sodium lithium tantalum sulfide NaLiTa₂S₄ (space group P3̄m1, trigonal), biaxial ε∥ = -0.5%, (0001) plane
functional: PET-OMAD-S (machine-learned potential)
cell volume per atom: 16.2 Å³ per atom

Ca2Ge2TeSe3 (space group Pm)
functional: r²SCAN
cell volume per atom: 26.3 Å³ per atom

barium gold phosphide Ba₂AuP (space group R3m, rhombohedral)
functional: r²SCAN
cell volume per atom: 36.8 Å³ per atom

silver mercury gallium selenide AgHg₂GaSe₄ (space group I4̄2m, tetragonal)
functional: DFT-LDA
cell volume per atom: 26.2 Å³ per atom

Cd₂Si₂P₃Sb (space group C2, monoclinic)
functional: r²SCAN
cell volume per atom: 23.3 Å³ per atom

HfZr₂SiO₈ (space group I4̄2m, tetragonal), pressurized to 5 GPa
functional: HSE
cell volume per atom: 10.4 Å³ per atom

Te₂Se (space group P6₃mc, hexagonal), pressurized to 3 GPa
functional: HSE06+D3(BJ)
cell volume per atom: 26.2 Å³ per atom

PtPd2Cd (space group P4/mmm)
functional: rev-vdW-DF2
cell volume per atom: 16.2 Å³ per atom

Cd₄MgSe₄Te (space group Imm2, orthorhombic)
functional: GGA-PBEsol
cell volume per atom: 29.0 Å³ per atom

magnesium copper arsenide Mg₂Cu₃As (space group R3̄m, rhombohedral)
functional: HISS
cell volume per atom: 15.2 Å³ per atom

intermetallic Nb₄Ir (space group I4/m, tetragonal)
functional: DFT-LDA
cell volume per atom: 16.7 Å³ per atom

zinc oxide ZnO (space group I4/m, tetragonal)
functional: r²SCAN
cell volume per atom: 14.1 Å³ per atom
experimental value: ZnO (P63mc): volume = 11.90 Å³/atom (293 K, diffraction)

cesium zinc phosphide Cs₄ZnP₂ (space group R3̄m, rhombohedral), biaxial ε∥ = +0.8%, (0001) plane
functional: r²SCAN
cell volume per atom: 43.7 Å³ per atom

intermetallic W₈Hg (space group I4/mmm, tetragonal), uniaxial strain ∥ [001]: +2.4%
functional: SG4
cell volume per atom: 16.3 Å³ per atom

indium gallium antimonide InGa₂Sb₃ (space group Cmc2₁, orthorhombic)
functional: r²SCAN
cell volume per atom: 30.9 Å³ per atom

Be₂Zn₃SSe₄ (space group R3m, rhombohedral)
functional: r2SCAN+rVV10
cell volume per atom: 19.7 Å³ per atom

YSeO₃F (space group P2₁/m, monoclinic), uniaxial strain ∥ [100]: -0.75%
functional: r²SCAN
cell volume per atom: 16.7 Å³ per atom

ordered LiI₀.₅Br₀.₅ (space group I4̄2d, tetragonal)
functional: r²SCAN
cell volume per atom: 28.8 Å³ per atom

rocksalt PbSe, biaxial ε∥ = -1.2%, (110) plane
functional: GGA-PBEsol
cell volume per atom: 28.0 Å³ per atom
experimental value: unstrained PbSe (Fm-3m): volume = 28.45 Å³/atom (120 K, diffraction)

zinc sulfide ZnS (space group P6₃mc, hexagonal)
functional: GGA-PBEsol
cell volume per atom: 19.2 Å³ per atom
experimental value: volume = 19.78 Å³/atom (16-layer polytype, diffraction)

BaSrZn2Sn2 (space group P-3m1)
functional: HSE
cell volume per atom: 30.1 Å³ per atom

beryllium mercury telluride Be₃HgTe₄ (space group P4̄3m, cubic), biaxial ε∥ = +1.5%, (110) plane
functional: r²SCAN
cell volume per atom: 26.1 Å³ per atom

yttrium gallium fluoride YGaF₆ (space group Fm3̄m, cubic), biaxial ε∥ = -2%, (001) plane
functional: r²SCAN
cell volume per atom: 16.1 Å³ per atom

TaRu2Si (space group P4/mmm)
functional: r²SCAN
cell volume per atom: 14.0 Å³ per atom